Simulation summary

According to PBEsol, L12 Pt3Ni [Pm-3m] has a C44 of 121.9 GPa, a largest single-site spin moment (m_max) of 0.710 μB, a Poisson's ratio (Hill) of 0.336, a polycrystalline longitudinal sound velocity of 4.596 km s⁻¹, a polycrystalline transverse sound velocity of 2.283 km s⁻¹ and a Debye characteristic temperature from elastic data of 316.6 K.
At the LDA level, InP [No. 187] shows a cell volume per atom of 21 Å³/atom. Measurements on InP (F-43m) find a volume of 25.41 Å³/atom (diffraction).